Calculated properties

orthorhombic ScNbO4 (scandium niobate) (Pmn21) (-1% uniaxial strain along [001]) was studied in GGA-PBEsol, where its longest O–neighbour distance in the first coordination sphere equals 2.136 Å and its average lateral strain equals 0.256 %. Within GGA-PBE, trigonal Sn3STe2 (P3m1) (P3m1 order with 17% unlike pairs) is found to have a N(E) within ~0.4 eV of E_F of 0.083 states/eV per atom and a total energy minus that of the P-3m1 configuration in which 33% of pairs are unlike of 0.461 meV per atom. Within PBEsol0, monoclinic GeSi2N4 (P21/m) (-3.6% biaxial strain in the (001) plane) is found to have a calculated lowest direct bandgap of 5.970 eV. Within GGA-PBEsol, tetragonal Ca2ZrPbO6 (P4/mmm) (remark: doubtful: it includes the strain energy of another functional's geometry) is found to have a ΔE_f of -2.39 eV/atom. tetragonal Ti5Se4 (I4/m) was studied in GGA-PBE, where its N(E) within ~0.2 eV of E_F equals 0.752 states/eV per atom. Experiment gives AgGaTe2 (I-42d) a volume of 29.51 Å³/atom (diffraction). tetragonal AgGaTe2 (silver gallium telluride) (I-42d) was studied in DFT-LDA, where its cell volume per atom equals 29.2 Å^3/atom. Experimentally, unstrained AlPO4 (P3221) has a volume of 12.88 Å³/atom (298 K, diffraction). Within MACE-MPA-0 (machine-learned potential), tetragonal AlPO4 (aluminum phosphate) (I-4) (-1.2% uniaxial strain along [110]) is found to have a cell volume per atom of 16.2 Å^3/atom. WMo (Cmmm) was studied in rSCAN, where its N(E) within ~0.2 eV of E_F equals 0.494 states/eV per atom. Within GGA-PBEsol, Y2ScAlO6 (P-6m2) is found to have a calculated lowest direct bandgap of 3.134 eV. Within MACE-MPA-0 (machine-learned potential), trigonal Cd3ZnSe4 (P3m1) (-2.25% biaxial strain in the (0001) plane, other dimensions held) is found to have an E_strain of 9.188 meV per atom and a ⟨σ_∥⟩ (tension positive) of -2.399 GPa. Ba4GaTaO8 (C2/m) (+2.4% uniaxial strain along [100]) was studied in GGA-PBE, where its E_strain equals 3.045 meV per atom and its uniaxial stress (tension positive) equals 2.524 GPa. tetragonal HfTiN2 (P4/mmm) (on the lattice of HfZrN2) was studied in RPBE+SOC, where its N(E) within ~0.2 eV of E_F equals 0.451 states/eV per atom and its Fermi velocity averaged over the Fermi surface equals 6.829 10⁵ m/s.